Ba3Mg2As4 (space group No. 12)
functional: DFT-LDA
volume per atom: 28.2 Å³/atom

FeSi-type PdGa
functional: TM
volume per atom: 14.6 Å³/atom
experiment: volume 14.68 Å³/atom (295 K, diffraction)

Ir5In (space group No. 189)
functional: optB86b-vdW
volume per atom: 15.4 Å³/atom

In5NP3As (space group R3m)
functional: DFT (PBEsol)
volume per atom: 23.8 Å³/atom

ordered Cs0.25K0.25Na0.5C (space group No. 25)
functional: DFT-LDA
volume per atom: 19.9 Å³/atom

FeC2N2S2 (space group No. 12), -1.5% uniaxial strain along [100]
functional: rVV10
remark: not the ground state
volume per atom: 16.5 Å³/atom
experiment: unstrained FeC2N2S2 (C2/m): volume 16.92 Å³/atom (10 K, diffraction)

ordered W0.5Mo0.5Al5 (space group No. 149)
functional: HISS
volume per atom: 15.0 Å³/atom

V4Ni (space group No. 12)
functional: r2SCAN+rVV10
volume per atom: 12.5 Å³/atom

ZrSn3SSe7 (space group P3m1)
functional: PET-OMat-S+D3(BJ) (machine-learned potential)
volume per atom: 25.0 Å³/atom

TiTa2WN4 (space group No. 156)
functional: DFT (PBEsol)
volume per atom: 10.2 Å³/atom

ordered Sn0.375Ge0.625 (space group No. 115)
functional: PET-MAD-S 1.6 (machine-learned potential)
volume per atom: 27.5 Å³/atom

BaTlS6I (space group No. 187)
functional: OFR2
volume per atom: 30.7 Å³/atom